Simulation summary

Formula & Space group & Theory & Calculated VBM–CBM gap [eV] & experimental value \\
\hline
NiHfW3O12 & #148 & hybrid DFT (HSE06) & 5.27 & - \\
Zr9S2 & #141 & DFT (r2SCAN) & 0.00 & - \\
GaAl3O6 & Cm & hybrid DFT (HSE06) & 5.69 & GaAl3O6 (alloy, R-3c): band gap = 7.88 eV (film, XPS energy-loss onset) \\
Li5Ga4Al11O10N10 & #26 & hybrid DFT (HSE06) & 5.01 & - \\
CaY5Be4P8ON21 & #8 & hybrid DFT (HSE06) & 3.58 & - \\
Li2Zn3Sn2S8 & #81 & hybrid DFT (HSE06) & 2.75 & - \\
Sr2CaMoO6 & #14 & hybrid DFT (HSE06) & 3.79 & band gap = 2.7 eV (powder, diffuse reflectance) \\
Li2PbTeO6 & #5 & r2SCAN+rVV10 & 2.22 & - \\
Pu4Ge3 & #220 & hybrid DFT (HSE06) & 0.00 & - \\
Sr29La2O32 & #65 & hybrid DFT (HSE06) & 4.53 & - \\
defect chalcopyrite CoGa2S4 & - & r2SCAN+rVV10 & 1.57 & - \\
AlSbSe4 & I222 & hybrid DFT (HSE06) & 2.01 & - \\